DFT-HSE06 gives BaIrGeO6 (P312) (under biaxial strain of +1% in the (0001) plane) a largest spin moment on one atom of 1.581 μB.
DFT-PBEsol gives Cs2GeCl2At2 (I4/mmm) a hole mass (harmonic mean over directions) of 0.408 m_e, a shear modulus (Hill average) of 6.41 GPa, a Young's modulus (Hill average) of 16.99 GPa, an elastic constant C11 of 37.01 GPa and an elastic constant C12 of 14.81 GPa.
DFT-HSE06 gives CsRb2CdF5 (cesium rubidium cadmium fluoride) (Immm) a volume of 22 Å³/atom.
As measured, unstrained TiO2 (brookite, Pbca) has a band gap of 3.0 eV. GLLB-SC gives brookite (titanium dioxide) (under biaxial strain of +1.5% in the (001) plane) a theoretical band gap of 4.3 eV.
DFT-HSE06 gives Sr5N2Se2 (C2/m) a volume of 26 Å³/atom.
WC gives Nb2MoS8 (niobium molybdenum sulfide) (C2/m) (remark: doubtful: it includes the strain energy of another functional's geometry) a formation energy of -0.5 eV/atom.
In experiments on AuCl3 (P21/c), a = 6.57, b = 11.04, c = 6.44 Å (X-ray cell quoted from Acta Cryst. 11, on the paper's own axes). r2SCAN+D3(BJ) predicts that gold(III) chloride (P2_1/c) (remark: doubtful: two programs disagree under rev-vdW-DF2) has a lattice constant b of 10.95 Å.
SOGGA gives LiCoSi2O6 (R3) a formation energy of -2.2 eV/atom.
AM05 gives Nb3TiSi2Sn2 (P-3m1) (P-3m1 site ordering, fraction of unlike pairs = 20%) (remark: doubtful: it includes the strain energy of another functional's geometry) a formation energy of -0.3 eV/atom.
DFT-PBEsol gives AgGaSnSe4 (Imma) (remark: doubtful: the average over energy may be far from the value at the Fermi level itself, and can even change the other way) a density of states within about 0.4 eV of the Fermi level of 0.279 states/eV per atom.
DFT-HSE06 gives LiLuRhSb (lithium lutetium rhodium antimonide) (F-43m) a theoretical band gap of 0.9 eV.
DFT-HSE06 predicts that ZnTaVO6 (zinc tantalum vanadium oxide) (Cm) has a formation energy of -2.4 eV/atom.
SevenNet-l3i5 (machine-learned potential) predicts that intermetallic Ca3MgIn16 (Pm) (remark: doubtful: it relaxed to a cell whose proportions differ from the given one's by over 8%) has a formation energy of -0.2 eV/atom.
DFT-PBEsol predicts that Hf2ZnC (hafnium zinc carbide) (Cmcm) has a volume of 15 Å³/atom.
DFT-PBEsol gives Cu2ZnO4 (copper zinc oxide) (I4_1/a) (under biaxial strain of -1.2% in the (001) plane) a volume of 9 Å³/atom.
DFT-PBEsol gives intermetallic Co2Cu7 (P-31m) (at the lattice parameters of Co2Pt7) (remark: doubtful) a magnetocrystalline anisotropy (positive for an easy axis) of -0.033 meV/atom and a magnetocrystalline anisotropy per volume (positive for an easy axis) of -0.367 MJ/m³.
N12 predicts that MgFe2Pd9 (P4/mmm) has a density of states within about 0.4 eV of the Fermi level of 0.978 states/eV per atom, a spin polarisation near the Fermi level of -35.41 % and a largest spin moment on one atom of 3.081 μB.
When unstrained Y2Si2O7 (phase not stated) is measured, the refractive index is 1.731 (at 589 nm, least principal value). DFT-PBEsol predicts that α-yttrium disilicate (+1% strain along [001], no Poisson relaxation) has a lowest optical phonon at the zone centre (negative if imaginary) of 50.92 cm⁻¹, a mean electronic relative permittivity of 3.547 and a long-wavelength refractive index (mean over directions) of 1.883.
DFT (LDA) gives ZnFe2Se4 (zinc iron selenide) (C2/m) a volume of 17 Å³/atom.
vdW-DF2 predicts that Ir2NbGe2 (iridium niobium germanide) (I4/mmm) (at the lattice parameters of Co2NbGe2) has a theoretical band gap of 0.0 eV.
PET-OMat-S (machine-learned potential) gives HfTa2CrC3 (hafnium tantalum chromium carbide) (R3m) (remark: without LO-TO splitting) a highest zone-center phonon of 665 cm-1.
DFT-PBEsol gives V2GaS4 (I41/amd) (+2% uniaxial strain along [110]) a magnetic moment of 0.0 μB/atom.
rev-vdW-DF2 predicts that ordered Sn0.5Ge0.5Se (Pmn2_1) (uniaxial [100] strain of +0.5%) has a hole mass (harmonic mean over directions) of 0.224 m_e, an energy relative to the unstrained cell of 0.088 meV/atom and a uniaxial stress, positive in tension of 0.243 GPa.
r2SCAN+rVV10 gives ZrMo2Se4Te2 (P3m1) a density of 6.699 g/cm³, a mean distance to the nearest neighbour of 2.639 Å, a lattice constant a of 3.558 Å, a lattice constant c of 19.31 Å and a mean distance from the Mo site to its 6 nearest neighbours of 2.619 Å.
DFT-PBEsol predicts that BaCuTiH6 (barium copper titanium hydride) (F-43m) (uniaxial [111] strain of +0.5%) has a density of states within about 0.2 eV of the Fermi level of 0.721 states/eV per atom, a spin polarisation near the Fermi level of 88.43 %, a largest spin moment on one atom of 0.814 μB, an energy relative to the unstrained cell of -1.106 meV/atom and a uniaxial stress, positive in tension of 0.068 GPa.
DFT-r2SCAN gives intermetallic ScWMo4 (C2/m) (uniaxial [001] strain of +1%) a volume of 16 Å³/atom.
PET-OMAD-S (machine-learned potential) gives Cs2SiH6 (Fm-3m) (uniaxial [001] strain of -1%) a volume of 16 Å³/atom.
DFT-PBEsol gives intermetallic NiAuSn2 (P2_1/m) a volume of 19 Å³/atom.
vdW-DF-cx gives intermetallic AgZrPd2 (P6_3/mmc) a volume of 18 Å³/atom.
DD-r2SCANH gives Mg2YBiO6 (magnesium yttrium bismuth oxide) (R3) a theoretical band gap of 4.4 eV.
revTPSS gives intermetallic IrRhCoCu (P3m1) a magnetic moment of 0.8 μB/atom.
DFT-r2SCAN predicts that intermetallic MnFe8Ni3 (Pmmm) (at 5 gigapascals) has a longest distance from Ni to its first shell of neighbours of 2.470 Å and a change in volume of -2.641 %.